Calculated properties

formula  symmetry  lab value  method  remark  mean atomic volume [Å³ per atom]
CsSbS2  P2_1/c, No. 14  volume 32.64 Å³/atom (diffraction)  BEEF-vdW  -  36.5
VAg2I3O11  Pbca, No. 61  -  HSE06+D3  -  14.0
L12 uranium trialuminide  -  volume 19.23 Å³/atom (diffraction)  optB86b-vdW  -  19.3
titanium(III) oxychloride (TiOCl)  Pmmn, No. 59  volume 17.06 Å³/atom (diffraction)  revPBE+D3  -  15.6
SnCu2Tl2S4  Ibam, No. 72  volume 22.58 Å³/atom (175 K, diffraction)  BLYP  -  26.1
Pt2Gd  Fd-3m, No. 227  volume 18.54 Å³/atom (diffraction)  RPBE  -  19.6
potassium triborate (KB3O5)  P2_1/c, No. 14  -  AM05  -  12.4
trirutile cobalt antimonate  -  volume 11.14 Å³/atom (diffraction)  r2SCAN+D4  -  11.2
aluminium chloride (AlCl3)  C2/m, No. 12  volume 22.09 Å³/atom (diffraction)  PET-OMATPES (a learned potential that was trained on r2SCAN), at its own relaxed structure and not DFT's  -  23.3
TbFeO3  Pnma  volume 11.39 Å³/atom (diffraction)  HSE06+D3  -  11.1
zinc-blende copper(I) bromide  -  volume 23.03 Å³/atom (diffraction)  rVV10  -  23.6
orthorhombic cadmium stannate  -  volume 12.51 Å³/atom (diffraction)  revPBE  -  13.5
Ca2MgSi2O7  P-421m  volume 12.81 Å³/atom (300 K, diffraction)  rev-vdW-DF2  -  12.8
tetragonal lanthanum oxychloride  P4/nmm, No. 129  volume 19.46 Å³/atom (diffraction)  optB88-vdW  -  19.5
alpha-ThSi2-type lanthanum disilicide  -  -  HSEsol  -  21.3
lead sesquioxide (Pb2O3)  P2_1/c, No. 14  volume 15.28 Å³/atom (diffraction)  BEEF-vdW  -  16.6
rubidium carbonate (Rb2CO3)  P2_1/c, No. 14  volume 17.98 Å³/atom (diffraction)  PBE  -  19.4
α-sodium molybdate  -  volume 13.50 Å³/atom (298 K, diffraction)  LDA  -  12.6
wurtz-stannite copper zinc silicon sulfide  -  volume 18.26 Å³/atom (296 K, diffraction)  r2SCAN0  -  18.1
demicheleite-(I) (BiSI)  Pnma  volume 29.62 Å³/atom (diffraction)  PBE  it relaxed far from the starting structure  35.1
beta-thorium disilicide  -  volume 19.35 Å³/atom (diffraction)  PET-OMATPES (a learned potential that was trained on r2SCAN), at its own relaxed structure and not DFT's  -  20.4
cubic ruthenium diselenide  -  volume 17.41 Å³/atom (diffraction)  r2SCAN-L  -  18.1
B2 AuSc  -  volume 19.14 Å³/atom (diffraction)  PBE  -  19.8
ilmenite-type nickel(II) titanate  -  volume 10.11 Å³/atom (diffraction)  AM05  -  9.8
lanthanum oxybromide (LaOBr)  P4/nmm, No. 129  volume 21.31 Å³/atom (diffraction)  LAK  -  22.6
C15 Fe2Zr  -  volume 14.83 Å³/atom (diffraction)  BEEF-vdW  -  14.8
ReB4  P63/mmc  -  revPBE  -  8.2
Al3Ni2Ce  P6/mmm, No. 191  -  LDA  -  15.4
hcp zinc  -  volume 15.21 Å³/atom (diffraction)  HSE06  -  15.3
indium antimonide-I  -  volume 33.85 Å³/atom (diffraction)  PBEsol, at 300 K with vibrations, on the crystal relaxed again in that  -  34.8
hcp terbium  P6_3/mmc, No. 194  volume 32.13 Å³/atom (diffraction)  vdW-DF2  -  33.8
rock-salt YSb  Fm-3m  volume 29.28 Å³/atom (diffraction)  revPBE  -  30.5